CoTaTe2 (P21/c): calculated and measured properties

Volume: calculated: optB88-vdW 23.1 Å³/atom; r²SCAN 24.02 Å³/atom; r²SCAN+D3(BJ) 22.29 Å³/atom; GGA-PBE 24.52 Å³/atom; rVV10 23.26 Å³/atom; rev-vdW-DF2 22.34 Å³/atom; r²SCAN+rVV10 22.84 Å³/atom | expt.: 22.21 Å³/atom (298 K, diffraction)